DFT results

Li2MnFeO4 (space group I-4m2, #119) by GGA-PBE -> volume 9.0 Å³/atom
Ba2ZrTiO6 (space group P4mm, #99) by GGA-PBEsol -> volume 13.8 Å³/atom
fcc Ag by rSCAN -> volume 17.2 Å³/atom [experiment: volume 16.87 Å³/atom (diffraction)]
Ni2SnBi (space group P-6m2, #187), under 8 GPa pressure by SevenNet-l3i5 (machine-learned potential) -> volume 17.4 Å³/atom
Te2SO9 (space group Cmmm, #65) by SevenNet-0 (machine-learned potential) -> volume 13.5 Å³/atom
Cd2SeTe (space group P-4m2) by PBE+D3(BJ) -> volume 31.8 Å³/atom
Mo3W5N8 (space group C2/m, #12), [001] axis strained uniaxially by +1.2% by GGA-PBE -> volume 10.2 Å³/atom
Al4PAs3 (space group Amm2, #38) by GGA-PBEsol -> volume 22.2 Å³/atom
SrZnO2 (space group Pnma, #62) by PET-OMat-S (machine-learned potential) -> volume 14.3 Å³/atom [experiment: volume 13.90 Å³/atom (diffraction)]
GaAl2F9 (space group P4/mmm) by GGA-PBE -> volume 12.7 Å³/atom
Ba3In2O6 (space group I4/mmm, #139), biaxially strained by -1.6% in the (100) plane by GGA-PBEsol -> volume 17.1 Å³/atom [experiment: unstrained Ba3In2O6 (I4/mmm): volume 17.33 Å³/atom (diffraction)]
Ge3SiO8 (space group P2), -0.75% biaxial strain in the (100) plane by PET-OMAD-S (machine-learned potential) -> volume 8.8 Å³/atom
Zn5S3SeTe (space group Imm2), -0.5% biaxial strain in the (001) plane by PET-OMAD-S (machine-learned potential) -> volume 21.4 Å³/atom
4H-SiC by non-SCC DFTB (tight binding) -> volume 10.5 Å³/atom [experiment: SiC (R3m): volume 10.34 Å³/atom (diffraction)]
CoPtSi4 (space group R-3m, #166) by GGA-PBEsol -> volume 14.1 Å³/atom
MgGeO2 (space group P4/nmm, #129) by rVV10 -> volume 15.7 Å³/atom
BaSr2Ru3O9 (space group P4/mmm), -0.5% biaxial strain in the (100) plane by GGA-PBEsol -> volume 12.1 Å³/atom
Pb2SSe (space group P3m1, #156) by LDA -> volume 31.6 Å³/atom
Cd8Se5Te3 (space group P3m1, #156), biaxially strained by -1% in the (0001) plane by Stillinger-Weber (force field) -> volume 29.5 Å³/atom
ZrHfTa2Si2 (space group Amm2, #38), under 6 GPa pressure by PET-OMat-S (machine-learned potential) -> volume 17.3 Å³/atom
Sn2SSe3 (space group P-3m1, #164), biaxially strained by +3% in the (0001) plane by MACE-MPA-0+D3(BJ) (machine-learned potential) -> volume 25.9 Å³/atom
InBi (space group Fm-3m, #225) by PBE+D3 -> volume 30.9 Å³/atom [experiment: InBi (P4/nmm): volume 29.88 Å³/atom (diffraction)]
SrIr2 (space group Fd-3m, #227) by MACE-MPA-0 (machine-learned potential) -> volume 19.4 Å³/atom
SiGe (space group P2_1/m, #11), biaxially strained by +1.2% in the (001) plane by CHGNet 0.3.0 (machine-learned potential) -> volume 22.2 Å³/atom